Ca3Pt2 (space group P4/mbm) / DFT-PBEsol / K0 60 GPa
Lu2Si2O7 (space group P43212) / DFT-r2SCAN / K0 171 GPa
MoMgO4 (space group R-3) / DFT-HSE06 / calculated energy band gap 5.3 eV; vs experiment: MoMgO4 (C2/m): band gap 4.97 eV (single crystal, optical absorption edge)
SnNi6W(0001) slab (space group P-3m1) / DFT-r2SCAN (remark: on (0001), next to Ni) / dissociation barrier of adsorbed H2 (r2SCAN) 0.00 eV / ETS(H2 dissociation, r²SCAN) -0.13 eV / energy of dissociatively adsorbed H2 with adjacent fragments, using the r²SCAN functional -1.15 eV
Ru4Ti3Si (space group Im-3m) / DFT-r2SCAN / elastic shear modulus 132 GPa / modulus of elasticity 336 GPa
YScMg14 (space group Amm2) / DFT-r2SCAN / magnetization M 0.0 μ_B/atom
W3ScB4 (space group Amm2) / DFT-r2SCAN / calculated energy band gap 0.0 eV
MoO3 (space group P2/c) / DFT-r2SCAN / K0 34 GPa
Ge2IrO6 (space group Cmmm) / DFT-r2SCAN / K0 269 GPa
Ga8In7Hf24B24(0001) slab (space group P-62m) / DFT-r2SCAN / non-dissociative H2O adsorption energy with the r2SCAN functional -0.20 eV
La7Sc8ThO24 (space group P-1), (012) surface / DFT-r2SCAN / surface energy 1.2 J/m^2
GaBeAgTe3 (space group Cc) / DFT-HSE06 / calculated energy band gap 1.8 eV